First-principles data

trigonal ordered Mg₀.₅Zn₀.₅O [#156], -1.5% biaxial strain parallel to (0001) | HSE06@PBE | calculated band gap E_g 3.10 eV; vs expt.: Mg0.5Zn0.5O (alloy, P63mc): band gap = 4.5 eV (film)
tetragonal SrCaZr₂O₆ [#123] | WC | calculated band gap E_g 3.19 eV
tetragonal ordered Mg₀.₅Hg₀.₅Se [#115] | DFT (PBE) | calculated band gap E_g 0.56 eV
monoclinic MnFeGaAs [#4], +0.75% biaxial strain parallel to (010) | DFT (PBEsol) | calculated band gap E_g 0.00 eV
trigonal potassium hexafluorotitanate [#164] | DFT (PBEsol) | calculated band gap E_g 4.96 eV
tetragonal Ga₃AsSb₂ [#119], +4.5% biaxial strain in (001), no Poisson relaxation | DFT-LDA | calculated band gap E_g 0.00 eV
CrNbN2 [R-3m], at 20 GPa | DFT (PBEsol) | calculated band gap E_g 0.00 eV
SnGe5N8 [R-3m], -0.8% biaxial strain in the (11-20) plane | HSE06@PBE | calculated band gap E_g 2.68 eV